Calculated properties

According to DFT-r2SCAN, NbNi2Al [P4/mmm] has a density of states within about 0.4 eV of the Fermi level of 0.658 states/eV per atom.

At the DFT-r2SCAN level, Zr4NiGe [I422] shows a volume of 19.3 Å³/atom.

At the HSE12 level, a slab model of the (10-10) surface of Zr2NiZn3 (thickness: approx. 9 Å, indexing: ordered cell, substitution: Li for outermost Zn) shows a density of states within about 0.2 eV of the Fermi level of 0.384 states/eV per atom, a spin polarisation near the Fermi level of 6.37 % and a largest spin moment on one atom of 0.809 μB.

According to DFT-r2SCAN, the neutral niobium vacancy in double perovskite Ca2AlNbO6 (supercell size: 40 atoms, reference: pure elements) has a defect formation energy of 17.49 eV.

At the DFT (LDA) level, an iron dopant on a technetium site in alpha-technetium trichloride (1 of 6 replaced) shows a net spin moment of the cell of 1.001 μB and a largest spin moment on one atom of 0.379 μB.

At the DFT (LDA) level, the neutral selenium vacancy in SnZnSeTe [Cm] (supercell size: 36 atoms, reference: pure elements) (remark: doubtful: it includes the strain energy of another functional's geometry) shows a defect formation energy of 1.91 eV.

At the DFT-r2SCAN level, Zn substituting for Mg in Mg2YPd5 [I4/mmm] (1 in 8) shows a lattice constant a of 4.191 Å, a lattice constant c of 14.87 Å, a mean distance from the doped site to its 12 nearest neighbours of 2.755 Å and a change in volume per atom of -0.714 %.

Experiment gives Mg0.25Zn0.75O (alloy, wurtzite, P63mc) a band gap of 3.8 eV (film, 300 K, optical absorption). According to AM05, a neutral zinc-on-magnesium antisite defect in MgZn3O4 [Cmmm] (simulation box of 32 atoms) has a theoretical widest gap near the Fermi level of 1.337 eV and a theoretical gap between filled and empty levels of 1.337 eV.

At the DFT-PBEsol level, the (110) RhNi4 surface [I4/mmm] (thickness t = 3.6 Å) shows a work function of 5.14 eV.

At the PBEsol+DMFT level, the (100) SrCuMnGe2 surface [I-4m2] (thickness t = 4.2 Å) shows a theoretical band gap of 0.00 eV.

At the DFT-PBEsol level, GeSi15 [Amm2] shows a theoretical widest gap near the Fermi level of 0.443 eV and a theoretical gap between filled and empty levels of 0.443 eV.

According to DFT-PBEsol, the (11-20) KSmS2 surface [R-3m] (thickness t = 6.2 Å) has a work function of 3.89 eV.

According to DFT-PBEsol, NiPt3Ge2 [Pmc21] has a volume of 14.6 Å³/atom.

At the PBEsol+DMFT level, Zr3Ni4Bi2Sb2 [I-42m] shows a theoretical band gap of 0.36 eV.

According to optPBE-vdW, PtIn5 [I4/mcm] has a density of states within about 0.4 eV of the Fermi level of 0.297 states/eV per atom.

At the DFT (LDA) level, a silicon dopant on an aluminum site (site 1 of 2) in Sc3In2Al3N8 [P2/m] (1 of 6 replaced) (remark: doubtful: it includes the strain energy of another functional's geometry) shows a substitution energy of 2.01 eV.

According to DFT-PBEsol, the (11-20) BaSbAsO6 surface [P312] (thickness t = 5.1 Å) has a surface energy of 0.78 J/m2.

According to HSE06+D3(BJ), a two-dimensional structure of manganese(II) fluorosulfate (MnS2O6F2) [P-3] (2-layer-thick film) has an electron affinity of 1.68 eV.

According to DFT-HSE06, MnFe2Ga [Immm] has a net moment of 2.15 μB/atom.

According to DFT-HSE06, PbSn2HgTe4 [P2/m] has an energy of formation of -0.25 eV/atom.

According to DFT-HSE06, a two-dimensional structure of Bi3SbGa2Te9 [Cm] (2-layer-thick film) (remark: doubtful) has an ionization energy of 5.20 eV.

According to r²SCAN+SOC, the (11-20) HgInPSe surface [R3m] (thickness t = 8.4 Å) (remark: doubtful: it includes the strain energy of another functional's geometry) has a surface energy of 0.42 J/m2.

According to rSCAN, Sc4In3N7 [R3] has an energy of formation of -1.21 eV/atom.

According to DFT-r2SCAN, the (10-10) U4ReOsAl6 surface [P-3m1] (thickness t = 13.6 Å) (remark: doubtful: it includes the strain energy of another functional's geometry) has a surface energy of 1.94 J/m2.